When rocksalt InSb (uniaxial strain ε = -1% along [111]) is calculated with GGA-PBEsol, the lattice parameter a is 6.037 Å, the calculated density is 7.141 g/cm3, the average nearest-neighbor distance is 3.019 Å, the shortest In–neighbor distance in the first coordination shell is 3.019 Å, the maximum distance from In to its first-shell neighbors is 3.019 Å and the mean ε_trans is 0.464 %. In the lab, unstrained InSb (zincblende, F-43m) shows a density of 5780 kg/m³ (298 K).
We ran GGA-PBE on W3Mo5N8 [Cm] (+1.5% uniaxial strain along [001]) and found that its DOS near EF (about ±0.4 eV) is 0.413 states/eV per atom, its elastic strain energy is 3.598 meV atom⁻¹ and its axial stress under uniaxial loading (tensile positive) is 8.479 GPa.
When TaNi3Cu3Ga [Pmmm] (uniaxial strain ε = -0.8% along [100]) is calculated with PBE+SOC, the DOS near EF (about ±0.2 eV) is 0.995 states/eV per atom.
When a nanosheet of InS (-1.2% uniaxial strain along the shortest lattice vector) is calculated with HSE, the electron affinity is 4.01 eV.
We ran HSE03 on SiGe [Cm] and found that its computed electronic band gap is 0.98 eV. When Si0.5Ge0.5 (alloy, amorphous) is measured, the optical gap is 1.43 eV (film, hydrogenated a-Si,Ge:H, about 50 at.% Ge, magnetron sputtered, Tauc plot).
When MoSnS4 [Cmmm] (at 3 gigapascals) is calculated with GGA-PBEsol, the DOS near EF (about ±0.2 eV) is 0.490 states/eV per atom.
We ran r²SCAN on famatinite Cu3SbS4 [I-42m] (+0.75% biaxial strain in the (001) plane) and found that its volume per atom is 19.5 Å³/atom. In the lab, unstrained Cu3SbS4 (I-42m) shows a volume of 19.49 Å³/atom (diffraction).
We ran GGA-PBE on Sr2HfNbO6 [P4/mmm] (uniaxial strain ε = +1.5% along [001]) and found that its volume per atom is 13.9 Å³/atom.
We ran GGA-PBEsol on MnPtNi6 [Fm-3m] (uniaxial strain ε = +0.75% along [001]) (remark: doubtful) and found that its spin polarization ratio near the Fermi energy is -46.78 %.
We ran GGA-PBEsol on ZrTaAlC [P3m1] (remark: doubtful: it includes the strain energy of another functional's geometry) and found that its ΔE relative to the P-3m1 configuration is -15.54 meV atom⁻¹.
We ran r²SCAN on Ba2ZrSnO6 [Fm-3m] and found that its calculated density is 6.655 g/cm3, its average nearest-neighbor distance is 2.251 Å, its lattice parameter a is 8.337 Å and its average nearest-neighbor distance at the 6-coordinate Sn site is 2.074 Å.
When K2LiBiCl6 [P4/mmm] is calculated with DFT-LDA, the computed electronic band gap is 1.35 eV.
We ran GGA-PBE on alpha-Zn3P2 (uniaxial strain ε = +1.6% along [100]) and found that its elastic strain energy is 1.303 meV atom⁻¹ and its axial stress under uniaxial loading (tensile positive) is 1.543 GPa.
When rocksalt VO [Fm-3m] is calculated with DFT-LDA (remark: not the ground state; doubtful), the formation enthalpy is -1.85 eV per atom. Experiment gives it a formation enthalpy of -431.8 kJ/mol (face-centred cubic, 298 K).
We ran GGA-PBEsol on Ga3P2As [Imm2] and found that its volume per atom is 20.9 Å³/atom.
We ran DFT-LDA on fcc Cu and found that its bulk modulus B0 is 186 GPa. Experimentally, it has a bulk modulus of 140 GPa (cold-drawn).
We ran GGA-PBEsol on a nanosheet of IrO2 and found that its formation enthalpy is -0.60 eV per atom.
When cubic NiCr2O4 is calculated with GGA-PBEsol, the computed electronic band gap is 0.00 eV. Experiment gives it an optical gap of 1.8 eV (spinel, ceramic, 298 K, direct-transition plot, UV-Vis absorption).
When Rb2AgSbCl6 [Fm-3m] (+1.2% biaxial strain in the (111) plane) is calculated with r²SCAN, the lattice parameter a is 10.65 Å, the calculated density is 3.378 g/cm3, the average nearest-neighbor distance is 2.864 Å, the shortest Ag–neighbor distance in the first coordination shell is 2.680 Å, the maximum distance from Ag to its first-shell neighbors is 2.680 Å and the εzz (z normal to the (111) plane) is -1.446 %.
We ran GGA-PBEsol on TaNbO5 [P21/m] ((001) biaxial strain, ε∥ = -4.5%, ε⊥ = 0) (remark: doubtful) and found that its harmonic average of the effective mass of holes over crystal directions is 1.786 m0.
When Co7NiSi8 [R3] is calculated with GFN1-xTB (tight binding), the volume per atom is 11.6 Å³/atom.
We ran GGA-PBEsol on ordered Zr0.5Ti0.5O2 [C2/m] and found that its frequency of the lowest Γ-point optical mode (negative values denote imaginary frequencies) is 105.8 1/cm.
We ran BLYP on a nanosheet of WSnS4 (remark: doubtful) and found that its DOS near EF (about ±0.2 eV) is 0.240 states/eV per atom.
We ran GGA-PBE on cubic perovskite MgSnO3 and found that its bulk modulus B0 is 154 GPa.